Simulation summary

Ag5In4Sn (Cm) (+2% biaxial (010) strain at constant perpendicular cell length) was studied in r²SCAN+D3(BJ), where its density of states within about 0.2 eV of the Fermi level equals 0.330 states/eV per atom.
InAlPSb (R3m) (under biaxial strain of +2% in the (0001) plane) was studied in r²SCAN, where its lattice constant a equals 4.362 Å, its lattice constant c equals 20.61 Å, its density equals 4.319 g/cm³, its mean distance to the nearest neighbour equals 2.508 Å, its shortest distance from P to its first shell of neighbours equals 2.360 Å and its longest distance from P to its first shell of neighbours equals 2.638 Å.
MnZnTe2 (Cm) was studied in HSE06, where its calculated band gap equals 2.17 eV. Measurements on MnZnTe2 (alloy, F-43m) find an optical gap of 2.0 eV (UV-vis-NIR absorption edge).
Within SevenNet-l3i5 (machine-learned potential), Pd3Ru (Pm-3m) (remark: without LO-TO splitting) is found to have a top optical phonon of 196 cm-1.
Within PW91, Hf2Ti3N5 (R-3m) (remark: doubtful) is found to have a density of states within about 0.2 eV of the Fermi level of 0.398 states/eV per atom.
Within PBEsol, CuTaO3 (R-3c) is found to have a volume of 11.0 Å³/atom.
GaAlN2 (P3m1) (-2.25% strain along [0001], no Poisson relaxation) was studied in PBE, where its mean distance to the nearest neighbour equals 1.907 Å, its shortest distance from N to its first shell of neighbours equals 1.887 Å and its longest distance from N to its first shell of neighbours equals 1.961 Å.
Within PBEsol, rubidium hexachloroplumbate (Fm-3m) is found to have a bulk modulus of 13 GPa.
Co2Cu (P4/mmm) was studied in PBEsol, where its net moment equals 1.20 μB/atom.
manganese diboride (P6/mmm) (under biaxial strain of +1.5% in the (0001) plane) was studied in PET-OMat-S (machine-learned potential), where its energy relative to the unstrained cell equals 7.732 meV/atom and its mean in-plane stress, positive in tension equals 10.77 GPa.
Ni2Ga3 (P-3m1) was studied in r²SCAN, where its volume equals 13.6 Å³/atom. Measurements on Ni2Ga3 (P-3m1) find a volume of 13.89 Å³/atom (diffraction).
AlRuO3 (Pm-3m) was studied in MACE-MPA-0 (machine-learned potential) (remark: not the ground state), where its shear modulus (Hill average) equals 82.67 GPa, its Young's modulus (Hill average) equals 215.8 GPa, its elastic constant C11 equals 310.3 GPa, its elastic constant C12 equals 121.9 GPa, its elastic constant C44 equals 75.78 GPa and its Poisson's ratio (Hill average) equals 0.305.
SbNbCl8 (C2/m) (at 2 GPa) was studied in PBE+D3(BJ), where its lattice constant a equals 10.56 Å, its lattice constant b equals 5.031 Å, its lattice constant c equals 10.32 Å, its density equals 3.420 g/cm³, its mean distance to the nearest neighbour equals 2.403 Å and its shortest distance from Nb to its first shell of neighbours equals 2.285 Å.
Cs2PbSnCl6 (P4/mmm) was studied in PBE, where its volume equals 36.7 Å³/atom.
Within MACE-MPA-0+D3(BJ) (machine-learned potential), NaBaZrBiO6 (P42/mmc) is found to have an energy of formation of -2.38 eV/atom.
strontium magnesium tungstate (Fm-3m) was studied in PBEsol, where its energy of formation equals -2.82 eV/atom.